DFT results

## Ga$_{5}$AlAs$_{6}$ (space group P3m1), Al$_{i}^{×}$, periodic cell with 36 atoms
DFT-PBEsol results
largest displacement magnitude among host-lattice atoms: 2.561 Å

## Be$_{5}$Hf (space group P6/mmm)
DFT-r2SCAN results
density of states N(E) averaged over approximately E$_{F}$ ± 0.4 eV: 0.204 states/eV per atom
arithmetic mean of the Voigt and Reuss shear moduli: 130.2 GPa
VRH-averaged elastic modulus E: 295.1 GPa
single-crystal elastic constant C11: 278.2 GPa
single-crystal elastic constant C12: 84.01 GPa
single-crystal elastic constant C13: 46.08 GPa

## claudetite (As$_{2}$O$_{3}$)
MACE-MPA-0+D3(BJ) (machine-learned potential) results
volume per atom: 16.5 Å^3/atom
expt.: volume = 16.56 Å³/atom (diffraction)

## GaAl4 (space group C2/m), (001) surface, 18.2 Å film
DFT-PBEsol results
specific surface energy: 1.05 J/m²